With HSE06, we obtain for CrMnSb2O8 [Cmmm] (strained +0.75% in shear between [010] and [100]) a maximum site-projected spin moment of 3.769 μ_B.

With HSE06, we obtain for FePbTeO6 [P312] a maximum site-projected spin moment of 1.944 μ_B.

Calculations on CaVO2 [C2/m] with PBEsol yield a maximum site-projected spin moment of 2.236 μ_B.

Calculations on BaCaRuInO6 [F-43m] with rVV10 (remark: not the ground state) yield a maximum site-projected spin moment of 1.959 μ_B.

With TPSS, we obtain for VW3S4Te4 [P3m1] (remark: doubtful) a maximum site-projected spin moment of 0.775 μ_B.

With HISS, we obtain for CdLa2MnO6 [R3] (R3 ordering, 71% unlike pairs) a maximum site-projected spin moment of 2.829 μ_B.

Calculations on TiWAl10 [P312] with HSE06 (remark: doubtful) yield a maximum site-projected spin moment of 0.892 μ_B.

With r²SCAN+rVV10, we obtain for LaNiO6Br [P312] (on the lattice of LaNiO6I) a maximum site-projected spin moment of 1.669 μ_B.

Calculations on MoTlOCl4 [C2] (under uniaxial strain of +3% in the [001] direction, other dimensions fixed) with r²SCAN+rVV10 yield a maximum site-projected spin moment of 0.841 μ_B, a strain energy per atom of 2.257 meV atom⁻¹ and a uniaxial stress (+ tensile, − compressive) of 1.181 GPa.

With LDA, we obtain for Ca2MnI6 [P-31m] a maximum site-projected spin moment of 4.176 μ_B, a magnetocrystalline anisotropy energy (positive for an easy axis) of -0.010 meV atom⁻¹, a magnetocrystalline anisotropy energy per unit volume (positive values favor an easy axis) of -0.044 MJ/m³ and an orbital contribution to the magnetic moment of the most magnetic element of 0.041 μ_B.

Calculations on TlCoCl3 [P63/mmc] (spins up-down-up-down) with r²SCAN yield a maximum site-projected spin moment of 2.511 μ_B.

Calculations on CoMn3 [P4/nmm] with r²SCAN+rVV10 (remark: doubtful) yield a maximum site-projected spin moment of 2.579 μ_B.

With revPBE0, we obtain for NiPbF6 [R-3] a maximum site-projected spin moment of 1.793 μ_B.

With HSE06, we obtain for Mn2CoN [P-6m2] a maximum site-projected spin moment of 3.099 μ_B.

With r²SCAN+D3(BJ)-ATM, we obtain for ScVO3 [Pnma] (+1% uniaxial strain along [010]) a maximum site-projected spin moment of 1.595 μ_B.

Calculations on Ta2VO6 [P42/mnm] (+2% biaxial strain parallel to (100)) with HSE06 (remark: not the ground state) yield a maximum site-projected spin moment of 2.571 μ_B.

Calculations on Gd2S2Te [I4/mmm] with HSE06 yield a maximum site-projected spin moment of 6.876 μ_B.

With r²SCAN-L, we obtain for FeHgO [C2/m] (collinear AFM, moments changing sign from one (010) plane to the next) a maximum site-projected spin moment of 2.893 μ_B.

With PBEsol, we obtain for CaMnCl4 [P2/m] a maximum site-projected spin moment of 4.337 μ_B.

Calculations on FeBiO3 [Pm-3m] with LDA (remark: not the ground state) yield a maximum site-projected spin moment of 2.889 μ_B. When FeBiO3 (R3c) is measured, the ordered moment is 3.9 μB (for Fe, give or take 0.2, including the spin that spreads onto neighbouring oxygen, at 5 K, by inelastic neutron scattering, on a single crystal).

Calculations on TaCoS2 [P21/c] (at 6 GPa) with HSE06+D3(BJ) yield a maximum site-projected spin moment of 1.295 μ_B.

Calculations on CuTa2O6 [P42/mnm] (under uniaxial strain of -4.5% in the [110] direction, other dimensions fixed) with PBEsol yield a maximum site-projected spin moment of 0.692 μ_B, a strain energy per atom of 25.58 meV atom⁻¹ and a uniaxial stress (+ tensile, − compressive) of -16.60 GPa.

Calculations on VCuTe2 [P21/m] (moments alternating up-down-up-down) with PBEsol yield a maximum site-projected spin moment of 1.518 μ_B, an energy with respect to the calculation started from parallel spins of 67.38 meV per V atom and a density of states within about 0.4 eV of the Fermi energy of 0.720 states/eV per atom.

Calculations on RbCrS2O8 [P-3] with PBEsol yield a maximum site-projected spin moment of 2.766 μ_B.

Calculations on Ni3Pb [Pm-3m] (in the Pd3Pb lattice) with HSEsol yield a maximum site-projected spin moment of 0.766 μ_B.

With PBEsol, we obtain for LuVNO [P4/mmm] (+3% biaxial strain parallel to (001)) a maximum site-projected spin moment of 2.042 μ_B, a strain energy per atom of 26.75 meV atom⁻¹ and an average in-plane stress (tensile positive) of 11.97 GPa.

Calculations on FeBi2F8 [C2/m] (+0.5% biaxial strain parallel to (001)) with r²SCAN0 yield a maximum site-projected spin moment of 3.628 μ_B.

Calculations on PbMnWO6 [P312] (in the BaMnWO6 lattice) with LAK yield a maximum site-projected spin moment of 2.921 μ_B.

Calculations on Sr2CuCrO3S [Pmmn] (up-up-down-down magnetic structure) with TASK yield a maximum site-projected spin moment of 2.928 μ_B.

With HSE06, we obtain for MnBeSeTe [P3m1] (on the lattice of ZnBeSeTe) a maximum site-projected spin moment of 4.477 μ_B.

Calculations on K2VBr6 [Fm-3m] (spins alternating (001) planes) with vdW-DF-cx yield a maximum site-projected spin moment of 1.060 μ_B.

Calculations on Dy2S2Te [I4/mmm] with HSE06 yield a maximum site-projected spin moment of 4.930 μ_B.